SrCuAl3 (space group I4mm) / r²SCAN / cell volume per atom 20.2 A^3/atom
Sc$_{3}$GeN (space group Pm$\bar{3}$m, no. 221) / r²SCAN / cell volume per atom 16.4 A^3/atom
beta-SbO$_{2}$ / r²SCAN+rVV10 / cell volume per atom 12.7 A^3/atom [measured: volume 12.66 Å³/atom (diffraction)]
Bi$_{3}$AsSe$_{3}$ (space group P2$_{1}$/m, no. 11) / HSEsol / cell volume per atom 29.2 A^3/atom
RbLi₂Mn₃SbAs₂ (space group P4/nmm, tetragonal) / r²SCAN / cell volume per atom 22.5 A^3/atom
Hf3In2C2 (space group P-3m1) / r²SCAN / cell volume per atom 17.4 A^3/atom
WTeSe (space group Pnnm, no. 58) / r²SCAN+rVV10 / cell volume per atom 23.2 A^3/atom
Sc$_{4}$Ru$_{7}$As$_{6}$ (space group Im$\bar{3}$m, no. 229) / r²SCAN / cell volume per atom 15.6 A^3/atom
LaNiSnH$_{2}$ (space group P6$_{3}$/mmc, no. 194) / r²SCAN / cell volume per atom 14.8 A^3/atom
Ta4Pd2C3 (space group P-3m1) / r²SCAN / cell volume per atom 13.1 A^3/atom
Ti$_{2}$Ru$_{4}$SnSi (space group P4/mmm, no. 123) / r²SCAN / cell volume per atom 14.3 A^3/atom
chalcopyrite MgSnP$_{2}$ / r²SCANh / cell volume per atom 24.9 A^3/atom
Ca$_{4}$AlSi$_{3}$ (space group P$\bar{1}$, no. 2) / r²SCAN / cell volume per atom 24.9 A^3/atom
Ca$_{3}$GeSe$_{2}$S$_{2}$ (space group Cmc2$_{1}$, no. 36) / r²SCAN+rVV10 / cell volume per atom 24.3 A^3/atom
MgAu$_{2}$SnO$_{4}$ (space group P2/m, no. 10) / HSE06 / cell volume per atom 13.4 A^3/atom
Ti$_{9}$Pt$_{2}$C$_{8}$ (space group I4/mmm, no. 139) / r²SCAN / cell volume per atom 11.1 A^3/atom
CdS$_{2}$ (space group P$\bar{4}$2$_{1}$m, no. 113) / r²SCAN+rVV10 / cell volume per atom 21.5 A^3/atom
HfTa2ZnC2 (space group P63/mmc) / r²SCAN / cell volume per atom 13.7 A^3/atom
YPd4Cu6Au2 (space group Immm) / r²SCAN / cell volume per atom 14.7 A^3/atom
ScVFe$_{2}$ (space group Fm$\bar{3}$m, no. 225) / r²SCAN / cell volume per atom 14.4 A^3/atom
MnCd$_{5}$In (space group P1, no. 1) / r²SCAN / cell volume per atom 21.1 A^3/atom
HfV$_{4}$O$_{12}$ (space group R$\bar{3}$, no. 148) / r²SCAN / cell volume per atom 16.2 A^3/atom
RbSc19Zr4O4 (space group P-6m2) / r²SCAN / cell volume per atom 21.1 A^3/atom
TlScW$_{2}$O$_{8}$ (space group C2/c, no. 15) / r²SCAN / cell volume per atom 12.6 A^3/atom
SrRh$_{3}$O$_{6}$ (space group Pnma, no. 62) / r²SCAN / cell volume per atom 11.7 A^3/atom
Hf$_{6}$Pd$_{8}$Al$_{3}$Sn$_{3}$ (space group P$\bar{4}$m2, no. 115) / r²SCAN / cell volume per atom 18.9 A^3/atom
B2 TiRe / r²SCAN / cell volume per atom 14.9 A^3/atom [measured: volume 15.16 Å³/atom (diffraction)]
Sc$_{2}$In$_{2}$N (space group R$\bar{3}$m, no. 166) / r²SCAN / cell volume per atom 19.0 A^3/atom
Cs2SnWN4 (space group Imm2) / r²SCAN+rVV10 / cell volume per atom 25.6 A^3/atom
Eu$_{3}$Ag$_{2}$ (space group R$\bar{3}$, no. 148) / r²SCAN / cell volume per atom 31.3 A^3/atom [measured: Eu3Ag2 (P4/mbm): volume 32.32 Å³/atom (diffraction)]
H$_{2}$Si$_{2}$O$_{3}$ (space group C2, no. 5) / r²SCAN+D4 / cell volume per atom 12.2 A^3/atom [measured: H2Si2O3 (R-3): volume 12.80 Å³/atom (29 K, diffraction)]
KNaLiTlF$_{6}$ (space group P2$_{1}$, no. 4) / r²SCAN / cell volume per atom 14.8 A^3/atom